Calculated properties

At the r²SCAN level, ZrPdTe (P4/nmm) shows a bulk modulus of 102 GPa.
At the HSE06 level, GaInZnP4H4 (I-4) shows a volume of 17.9 Å³ per atom.
At the r²SCAN level, AlAuY2O5 (P-6m2) shows a density of 6.44 g/cm³, an energy above competing phases of 93 meV/atom and a cohesive energy of 6.31 eV/atom.
According to r2SCAN+rVV10, NbBi4O7Cl3 (Pc) has a volume of 16.7 Å³ per atom.
According to r²SCAN, SnSrTe2 (Pm) has an energy of formation of -1.14 eV per atom.
At the r2SCAN+U level, W4RhMg3O16 (P-1) shows a net moment of 0.00 μB per atom.
At the r²SCAN level, Ga3Pt4Ge4 (P6_3/mmc) shows an energy of formation of -0.46 eV per atom.
At the r2SCAN+U+rVV10 level, Cu13O7 (C2/m) shows an energy of formation of -0.56 eV per atom.
At the r²SCAN level, Os3ReScHo (R3m) shows a bulk modulus of 233 GPa.
At the r²SCAN level, CdPtSc6 (F4_132) shows a shear modulus of 19 GPa and a Young's modulus of 54 GPa.
At the rev-vdW-DF2 level, AgF (silver monofluoride) (Cmcm) shows a net moment of 0.00 μB per atom.
At the r²SCAN level, a neutral Mg vacancy in LiLa3Mg2Ag3As6 (P31m) shows a change of the net moment by a vacancy of 0.00 μB.
At the r²SCAN level, Zn2PtTa4 (Cmmm) shows a volume of 16.2 Å³ per atom.
At the r2SCANh level, Hg7Cu16RbGe7PS32 (P-42m) shows an energy of formation of -0.41 eV per atom.
At the r2SCAN+rVV10 level, Cu2Hf4NaSi4As2Se2Cl (I4/mmm) shows a shear modulus of 45 GPa and a Young's modulus of 113 GPa.
At the HSE06 level, AlGaNa2S4 (I-42m) shows a calculated least direct gap of 4.24 eV and a calculated band gap with spin-orbit coupling of 4.05 eV.
At the r2SCAN+rVV10 level, BeCaSi2S6 (I4/mcm) shows a shear modulus of 25 GPa and a Young's modulus of 63 GPa.
According to r2SCAN+rVV10, (H3O)8NiSn3Cl24·32H2O (P-1) (element: Cl) has a field gradient Vzz at Cl of 28.34 10²¹ V/m², an asymmetry η of the gradient at Cl of 0.06, a quadrupole coupling of ³⁵Cl of 55.98 MHz and a quadrupole resonance frequency of ³⁵Cl of 28 MHz.
According to r²SCAN, the GaAuO2 (10-10) surface (P6_3/mmc) has a surface energy of 0.88 J/m².
At the r²SCAN level, NiMgLi8 (P4mm) (remark: the magnetic order is undecided) shows a net moment of 0.01 μB per atom.
According to HSE06, Mg3Ti2O7 (Cmc21) has a calculated least direct gap of 4.56 eV.
According to r²SCAN, Ti3ON3 (I-43m) has a shear modulus of 126 GPa and a Young's modulus of 305 GPa.
At the evGW0 level, AlInP2 (I-42d) shows a calculated band gap of 2.64 eV. In the lab, In0.5Al0.5P (zincblende random alloy, F-43m) shows a smallest direct gap of 2.6 eV (film, low-temperature optical absorption).
According to the study of doping limits (r2SCAN, against HSE06's band edges), pyrochlore cadmium pyrotantalate has a n-type doping limit below the conduction-band bottom of -0.31 eV and a p-type doping limit above the valence-band top of 1.61 eV.